DFT-PBEsol predicts that K3TeO4Cl [P-43m, no. 215] has a polycrystalline shear modulus in the Voigt-Reuss-Hill approximation of 11.93 GPa, a polycrystalline Young's modulus (Hill) of 30.67 GPa, a C11 of 44.86 GPa, a C12 of 13.27 GPa and a C44 of 9.88 GPa.
PET-OMat-S (machine-learned potential) predicts that Sn5S4Te [R-3m] (on the lattice of Pb5S4Te) has a lowest ω_opt(Γ) (< 0 if imaginary) of -95.20 cm⁻¹.
HSE06+BSE gives Cs2SrF4 [I4/mmm, no. 139] (at 1 GPa) a binding energy of the lowest Q = 0 exciton of 1.345 eV, a first bright exciton energy E_X of 6.392 eV and a RI at 589 nm (incl. excitons) of 1.582.
PET-OMat-S (machine-learned potential) predicts that BeCd2Hg2Se5 [I-4m2] has a polycrystalline shear modulus in the Voigt-Reuss-Hill approximation of 17.78 GPa, a polycrystalline Young's modulus (Hill) of 47.41 GPa, a C11 of 71.66 GPa, a C12 of 25.62 GPa, a C13 of 41.65 GPa and a C33 of 67.97 GPa.
DD-PBE0 gives AcLuO3 [Cm, no. 8] (remark: doubtful: the cell's symmetry or starting geometry may have kept it from a lower structure) a calculated E_gap of 5.91 eV.
DFT-HSE06 predicts that MgZnS2 [Pmn2_1, no. 31] has a calculated E_gap of 3.77 eV.
PBEsol+SOC gives copper molybdate-III [P-1, no. 2] (remark: not the ground state) a net magnetization of 0.15 μB per atom.
DFT-r2SCAN gives Rb4K2OTe2 [I4/mmm, no. 139] a crystallographic density D_x of 3.490 g/cm³, a nearest-neighbor distance averaged over all atoms of 2.859 angstrom, a lattice parameter a of 7.684 angstrom, a length of lattice vector c of 11.14 angstrom, a mean shortest distance from Rb to any other atom of 2.621 angstrom and a mean shortest distance from K to any other atom of 2.516 angstrom.
DFT-PBEsol predicts that YInF4 [C2/c, no. 15] has an electron band mass of 0.56 mₑ.
DFT-r2SCAN predicts that Sr2TaNbF14 [Pm, no. 6] (+0.75% biaxial strain in the (001) plane) has an elastic strain energy of 0.454 meV per atom and a ⟨σ_∥⟩ (tension positive) of 0.743 GPa.
SG4 gives FrScSe2 [P6_3/mmc, no. 194] a calculated minimum direct band gap of 1.668 eV.
r2SCAN+SOC gives Al5P2As2Bi [R3m, no. 160] (-0.5% biaxial strain in the (0001) plane) a DOS within ~0.2 eV of E_F of 0.068 states/eV per atom.
DFT-r2SCAN gives Ag4O3 [I41/amd] (on the lattice of Cu4O3) a nearest-neighbor distance averaged over all atoms of 1.888 angstrom and an average Ag-site bond length (first coordination sphere) of 1.903 angstrom.
DFT-PBEsol gives mercury telluride [F-43m, no. 216] (-0.5% uniaxial strain along [110]) an average volume per atom of 34.6 Å3/atom. As measured, unstrained HgTe (F-43m) has a volume of 34.01 Å³/atom (diffraction).
DFT-r2SCAN gives ScAl2F9 [P-3m1, no. 164] a mean clamped-ion dielectric constant of 1.956, a directionally averaged long-wavelength refractive index of 1.399 and an optical anisotropy Δn (n_e − n_o) of 0.005.
DFT-r2SCAN gives ZrPtAg [I4mm, no. 107] a calculated E_gap of 0.00 eV.
HISS gives Sc3Hf2ZrIr6 [C2/m, no. 12] an average volume per atom of 16.9 Å3/atom.
DFT-PBEsol gives Zr3TiSe8 [Cm] a polycrystalline shear modulus in the Voigt-Reuss-Hill approximation of 30.94 GPa, a polycrystalline Young's modulus (Hill) of 80.66 GPa, a highest zone-center phonon frequency of the computed cell of 261.3 cm⁻¹, a Poisson's ratio (Voigt–Reuss–Hill average) of 0.303, a polycrystalline longitudinal sound velocity of 4.261 km s⁻¹ and a polycrystalline transverse sound velocity of 2.264 km s⁻¹.
DFT-r2SCAN predicts that Zr2RuHg [P4/mmm] (on the lattice of Zr2RuZn) has a DOS within ~0.2 eV of E_F of 0.676 states/eV per atom and a mean Fermi speed of 3.789 10⁵ m/s.
DFT-PBEsol gives KLiBe2As2 [P-3m1] a lowest ω_opt(Γ) (< 0 if imaginary) of 79.45 cm⁻¹.
r2SCAN+rVV10 gives TaCo2Al [Fm-3m, no. 225] a net magnetization of 0.50 μB per atom. In experiments on it, the saturation moment per atom is 0.375 μB (L2_1).
DFT-r2SCAN gives Ca2Ge3O8 [C2/m, no. 12] a ΔH_f of -2.36 eV atom⁻¹.
r2SCAN+D3(BJ) gives Ba3La4O9 [R3, no. 146] an electron band mass of 0.65 mₑ.
DFT-PBEsol gives Ca2RhCuGa [Imm2, no. 44] (at 1 GPa) a DOS within ~0.2 eV of E_F of 0.510 states/eV per atom.